First-principles data

crystal	symmetry	system	method	remark	result	lab value
Pb$_3$Zr$_2$O$_7$	I4/mmm	-	WC	-	calculated E$_g$ 2.03 eV	-
CrSe	P6$_3$/mmc	-	HSE06	not the ground state	largest atomic spin magnetic moment 3.809 Bohr magnetons	ordered moment = 2.9 μB (powder, for Cr, in the basal plane, neutron diffraction)
ordered Sn$_{0.5}$Ge$_{0.5}$	F$\bar{4}$3m	-	PBEsol	-	mass density 5.575 g/cc; mean distance to the closest neighbouring atom 2.645 Å; cell length a 6.109 Å; shortest interatomic distance involving Sn 2.645 Å	-
YSc$_4$AlN$_6$	Cm	-	PET-OMat-S (machine-learned potential)	-	mean atomic volume 11.7 Å³/atom	-
Pb$_2$BiTaO$_6$	P4/mmm	-	SevenNet-0 (machine-learned potential)	-	mean atomic volume 15.7 Å³/atom	-
Na$_3$Cl$_2$I	P$\bar{3}$m1	-	PET-MAD-S 1.6 (machine-learned potential)	-	arithmetic mean of the Voigt and Reuss shear moduli 14.15 GPa; Hill-averaged Young's modulus 35.51 GPa; elastic stiffness c11 41.48 GPa; elastic stiffness c12 13.84 GPa; elastic stiffness c13 17.11 GPa; elastic stiffness c33 37.87 GPa	-
Ga$_4$Al$_2$SbPAs$_4$	C2	under biaxial strain of -2% in the (001) plane	PBEsol	-	harmonic mean of the directional hole effective masses 0.129 mₑ; elastic strain energy 6.788 meV atom⁻¹; mean in-plane stress (negative in compression) -2.332 GPa	-
Ni$_2$Cu	Fm$\bar{3}$m	at 20 GPa	PW91	-	near-Fermi-level density of states (DOS, window half-width ≈ 0.2 eV) 1.595 states/eV per atom; ⟨v$_F$⟩ 1.437 10⁵ m/s; spin polarization near E$_F$ -79.99 %; largest atomic spin magnetic moment 0.442 Bohr magnetons	-
GeBrI	-	nanosheet	PBE	doubtful	valence band maximum below the vacuum level 6.48 eV	-
CdNiCl$_4$	C2/m	uniaxially strained by +2.4% along [010]	LDA (VWN)+U	-	magnetic moment per atom 0.33 μ_B/atom	-
Pb$_2$SnTiO$_6$	R3m	under biaxial strain of -1% in the (0001) plane	HSE06	-	calculated E$_g$ 4.15 eV	-
W2GeSi3	Amm2	-2.25% biaxial strain in the (001) plane	PBEsol	-	cell length a 4.466 Å; b-axis lattice constant 4.467 Å; c lattice constant 7.990 Å; mass density 10.93 g/cc; mean distance to the closest neighbouring atom 2.581 Å; minimum first-shell distance around Si 2.568 Å	-
W3Nb3Co7	R3m	-	PET-OMat-S (machine-learned potential)	-	lowest zone-centre optic mode frequency (negative when imaginary) 72.95 cm⁻¹	-
CuVSeTe	Pmm2	-	rev-vdW-DF2	-	magnetic moment per atom 0.00 μ_B/atom	-
CdInAlO$_4$	Imma	-	optB86b-vdW	-	m$_e$* 0.21 mₑ	-
Sc$_3$Ti$_2$N$_3$O$_4$	Immm	-	PBEsol	-	calculated minimum direct energy gap 0.448 eV	-
CoV2RuO6	R3	-	PBEsol	-	near-Fermi-level density of states (DOS, window half-width ≈ 0.2 eV) 0.511 states/eV per atom; spin polarization near E$_F$ 98.47 %; largest atomic spin magnetic moment 0.999 Bohr magnetons	-
CdZnO2	P3m1	-	r2SCAN	-	cell length a 3.390 Å; c lattice constant 5.649 Å; mass density 6.197 g/cc; mean distance to the closest neighbouring atom 2.021 Å	-
HfSi$_4$C$_5$	I$\bar{4}$	-	GFN1-xTB (tight binding)	-	m$_e$* 2.88 mₑ	-
Sr$_3$HfTi$_2$O$_9$	P4/mmm	uniaxially strained by -1.2% along [001]	r2SCAN+rVV10	doubtful	harmonic mean of the directional hole effective masses 1.241 mₑ	-
CoRu	Pm$\bar{3}$m	-	PBE	-	mean atomic volume 12.6 Å³/atom	-
Gd$_3$Co$_2$Sn$_7$	P$\bar{1}$	-	PBE+U	-	magnetic moment per atom 0.00 μ_B/atom	-
K$_5$Cd$_2$As$_3$	I4/mmm	-	LDA	-	mean atomic volume 27.9 Å³/atom	-
Ba$_2$LaNbO$_6$	C2/m	under biaxial strain of -1% in the (100) plane	PET-MAD-S 1.6 (machine-learned potential)	-	mean atomic volume 15.9 Å³/atom	unstrained Ba2LaNbO6 (C2/m): volume = 15.61 Å³/atom (300 K, diffraction)